First-principles data

compound, space group, system, theory, remark, result, experiment
Br2CdCl4Cs2Sn, "I4/mmm, #139", -, DFT-PBEsol, -, mean electron effective mass 0.29 electron masses, -
As2GaIn3P2, "R3m, #160", -, DFT-HSE06, -, computed band gap 0.61 eV, -
TiW, "R-3m, #166", -, EAM (force field), -, volume 17.6 Å³ per atom, -
C2Mn5, "C2/c, #15", (001) plane strained biaxially by +3%, PW91, -, density of states within about 0.4 eV of the Fermi level 1.141 states/eV per atom, -
hexagonal boron nitride, -, "uniaxial [11-20] strain of -2.4%, laterally clamped", GFN1-xTB (tight binding), without LO-TO splitting, highest zone-center phonon frequency 1339 cm⁻¹, "unstrained BN (hexagonal, P63/mmc): highest zone-centre phonon 1370 cm⁻¹ (Lorentz oscillator parameters from literature infrared data)"
Zn2As2O7, C2/m, -1% biaxial strain in the (010) plane, PET-OMat-S (machine-learned potential), -, "energy relative to the unstrained cell 1.076 meV/atom; mean in-plane stress, positive in tension -1.411 GPa", -
AlGaIn2P4, "P-4m2, #115", (001) plane strained biaxially by +0.5%, GLLB-SC, -, mean electron effective mass 0.16 electron masses, -
zinc telluride, -, -, revPBE+D3(BJ), -, computed band gap 1.48 eV, band gap 2.3 eV (300 K)
CGe3Ru4, "R3, #146", -, DFT-PBE, -, density 9.470 g/cm³; mean distance to the nearest neighbour 2.191 Å; lattice constant a 7.068 Å; lattice constant c 7.710 Å; mean distance from the C site to its 4 nearest neighbours 2.060 Å, -
HfWCSi, R3m, +1.6% biaxial strain in the (0001) plane, DFT-PBEsol, -, volume 14.2 Å³ per atom, -
C2N3Nb4Zr, "R3m, #160", (0001) plane strained biaxially by -0.8%, PET-MAD-S 1.6 (machine-learned potential), -, "energy relative to the unstrained cell 1.685 meV/atom; mean in-plane stress, positive in tension -2.770 GPa", -
WMoS4, P-6m2, -3% biaxial strain in the (0001) plane, PBE0@PBE, -, computed smallest direct gap 3.255 eV, "unstrained WMoS4 (alloy, P63/mmc): smallest direct gap 1.85 eV (photoluminescence)"